According to PBEsol+D3(BJ)-ATM, trigonal In₃BN₃P [P3m1, #156] has a cell volume per atom of 14.4 Å3/atom.
According to r2SCAN+D3(BJ), Ba3Sc2WO9 [P-3m1] has a cell volume per atom of 13.9 Å3/atom.
At the hybrid DFT (HSE06) level, CdPtSn2O6 [Cmmm] shows a cell volume per atom of 12.5 Å3/atom.
According to AM05, hexagonal Mg₃Pt₂AuGa₃ [P6̄2m, #189] has a cell volume per atom of 17.1 Å3/atom.
According to MACE-MPA-0 (machine-learned potential), tetragonal CdGa₂SiAs₄ [I4̄2m, #121] has a cell volume per atom of 24.3 Å3/atom.
At the hybrid DFT (HSE06) level, monoclinic ordered In₀.₅Ga₀.₂₅Al₀.₂₅P [Pm, #6] ([010] axis strained uniaxially by -1%) shows a cell volume per atom of 22.9 Å3/atom.
According to hybrid DFT (HSE06), cubic TiAgSn [F4̄3m, #216] (remark: not the ground state) has a cell volume per atom of 21.3 Å3/atom.
According to DFT (r2SCAN), cubic ordered BaHf₀.₅Zr₀.₅O₃ [Fm3̄m, #225] (biaxial ε∥ = -3%, (001) plane) has a cell volume per atom of 14.0 Å3/atom.
According to DFT-PBEsol, A15 Ta₃Sn has a cell volume per atom of 18.2 Å3/atom. When Ta3Sn (Pm-3n) is measured, the volume is 18.36 Å³/atom (diffraction).
At the DFT-PBEsol level, Cd2Be4SOTe4 [C2] shows a cell volume per atom of 21.4 Å3/atom.
At the MACE-MPA-0 (machine-learned potential) level, trigonal CoPdAg₂In [P3m1, #156] (biaxial ε∥ = +0.8%, (0001) plane) shows a cell volume per atom of 18.8 Å3/atom.
According to DFT (r2SCAN), tetragonal NiLi₃ [P4/mmm, #123] has a cell volume per atom of 14.6 Å3/atom.
According to rVV10, In2ZrF6 [P-3m1] (-1.2% biaxial strain in the (0001) plane) has a cell volume per atom of 17.4 Å3/atom.
At the TM level, Zr4AlN3 [Pm-3m] shows a cell volume per atom of 14.0 Å3/atom.
At the DFT (r2SCAN) level, Mo3Ag [P2/m] shows a cell volume per atom of 16.0 Å3/atom.
According to HSE12s, trigonal Ru₂NiAl₃ [P3̄m1, #164] (at 7.5 GPa) has a cell volume per atom of 12.1 Å3/atom.
According to hybrid DFT (HSE06), NbRhCo2Ni2 [Imm2] (remark: doubtful) has a cell volume per atom of 12.6 Å3/atom.
At the SevenNet-0 (machine-learned potential) level, tetragonal ScAu₂NiB [P4/mmm, #123] shows a cell volume per atom of 15.6 Å3/atom.
At the SevenNet-0 (machine-learned potential) level, tetragonal HfIn [P4/nmm, #129] (remark: doubtful: it relaxed to a cell whose proportions differ from the given one's by over 8%) shows a cell volume per atom of 23.4 Å3/atom.
According to DFT-PBEsol, orthorhombic ordered Cd₀.₂₅Zn₀.₇₅Te₀.₂₅S₀.₇₅ [Amm2, #38] has a cell volume per atom of 22.6 Å3/atom.
At the hybrid DFT (HSE06) level, monoclinic Na₃ZnF₆ [C2/m, #12] shows a cell volume per atom of 12.9 Å3/atom.
At the AM05 level, Ni5Pb [R32] shows a cell volume per atom of 12.2 Å3/atom.
According to Stillinger-Weber (force field), rhombohedral ordered CdS₀.₂₅Se₀.₂₅Te₀.₅ [R3m, #160] has a cell volume per atom of 29.9 Å3/atom.
According to DFT-PBEsol, rhombohedral Li₂NbBiO₆ [R3̄, #148] has a cell volume per atom of 11.2 Å3/atom.
According to MS1, tetragonal FrTl₂TaO₄ [I4̄2m, #121] has a cell volume per atom of 23.5 Å3/atom.
At the DFT (LDA) level, orthorhombic SnPbGe₄ [Imm2, #44] shows a cell volume per atom of 27.0 Å3/atom.
According to r2SCAN+D3(BJ), monoclinic ordered In₀.₂₅Al₀.₇₅As₀.₂₅Sb₀.₇₅ [Cm, #8] (at 3 GPa) has a cell volume per atom of 27.2 Å3/atom.
At the PET-MAD-S 1.6 (machine-learned potential) level, orthorhombic ordered Be₂Zr₀.₅Ti₀.₅ [Immm, #71] (biaxial ε∥ = -0.5%, (001) plane) shows a cell volume per atom of 12.6 Å3/atom.
At the DFT (r2SCAN) level, monoclinic In₂AlGa₃As₄Sb₂ [Cm, #8] shows a cell volume per atom of 26.8 Å3/atom.
At the HISS level, monoclinic In₃Al₃P₅As [Cm, #8] shows a cell volume per atom of 23.0 Å3/atom.
At the DFT-PBEsol level, cubic NbTa₂ [Fd3̄m, #227] shows a cell volume per atom of 18.4 Å3/atom.
At the r2SCAN+rVV10 level, rhombohedral MgFeF₆ [R3̄, #148] shows a cell volume per atom of 11.5 Å3/atom.